DFT results

| Compound | Space group | Functional | Remark | Result | measured |
|---|---|---|---|---|---|
| rhombohedral LaAlO$_3$(0001)/MgF$_2$(101) junction | - | r2SCAN+rVV10 with HSE06 band edges | - | ΔE$_v$ (LaAlO$_3$ relative to MgF$_2$) 2.89 eV; ΔE$_c$ (LaAlO$_3$ relative to MgF$_2$) -1.50 eV | - |
| Mo(110)/SrF$_2$(111) interface | - | r2SCAN+rVV10 | - | interfacial separation 2.16 Å | - |
| MgSe(100) contacted by Cu$_2$GeTe$_3$(010) | - | r2SCAN+rVV10 with HSE06 band edges | this method failed a lab check: a barrier's change between two metals on one substrate | n-type Schottky barrier height 1.36 eV; p-type Schottky barrier height 1.17 eV | - |
| Cr(110) on Y2Si2O7(110) (thortveitite structure) | - | r2SCAN+rVV10 with HSE06 band edges | - | n-type Schottky barrier height 1.92 eV | - |
| Na$_{0.5}$K$_{0.5}$SbO$_3$/KNbO$_3$ interface, pseudomorphic on SrTiO$_3$(001) | - | a dielectric-dependent hybrid with spin–orbit coupling | this method failed a lab check: barrier for electrons | ΔE$_c$ (KNbO3 relative to Na0.5K0.5SbO3) 0.997 eV | - |
| Ia-3 AgSbF6(110) on F-43m InSb(110) | - | r2SCAN+rVV10 | - | ideal work of separation 0.687 J m-2; shortest interfacial contact distance 2.36 Å; interface dipole (ID) 1.87 eV | - |
| NZP-type KHf$_2$(PO$_4$)$_3$ | - | r2SCAN | - | K$_0$ 129 GPa | - |
| monolayer ZrNI stacked on monolayer PtO$_2$ | - | HSE06 with r2SCAN's spin-orbit shift | unreliable, as it has next to no gap | computed band gap of PtO$_2$ 3.43 eV; computed band gap of ZrNI 1.17 eV | - |
| Pca21 PtGeSe(010) on F-43m TiCoSb(100) | - | r2SCAN+rVV10 with HSE06 band edges | - | ΔE$_v$ (PtGeSe relative to TiCoSb) 0.0199 eV; ΔE$_c$ (PtGeSe relative to TiCoSb) -0.483 eV | - |
| orthorhombic magnesium germanium nitride | - | DD-r2SCANH with spin-orbit coupling | - | computed band-gap energy 4.95 eV | MgGeN2 (Pna21): band gap 4.28 eV (film, optical transmittance) |
| HgCdO$_2$(100) on top of hexagonal CdS(11$\bar{2}$0) | - | r2SCAN+rVV10 | - | ideal work of separation 0.553 J m-2; shortest interfacial contact distance 2.28 Å; interface dipole (ID) -0.388 eV | - |
| Ni$_3$S$_2$(10$\bar{1}$1) on top of Cu(111), fit 4 | - | r2SCAN+rVV10 | - | ideal work of separation 1.95 J m-2; shortest interfacial contact distance 2.25 Å; Φ(Ni$_3$S$_2$) − Φ(Cu) -0.256 eV | - |
| Lu3Si5 on GaAs(001) | - | r2SCAN | - | interfacial energy γ 0.218 J m-2 | - |
| NbNiB3 | Cmcm | r2SCAN+rVV10 | - | work of adhesion to Cu(001) (r2SCAN+rVV10) 3.09 J m-2; r2SCAN+rVV10 interfacial energy with Cu(001) 1.04 J m-2; r2SCAN+rVV10 wetting ratio with Cu(001) 0.76 | - |
| RuAl(110) on ZrO2(001) (tetragonal zirconia structure) | - | r2SCAN+rVV10 | - | interfacial separation 1.64 Å | - |
| Cmc21 WP2(010) on P6/mmm TaB2(10-11) | - | r2SCAN+rVV10 | - | ideal work of separation 1.43 J m-2; shortest interfacial contact distance 1.94 Å; Φ(WP$_2$) − Φ(TaB$_2$) 0.569 eV | - |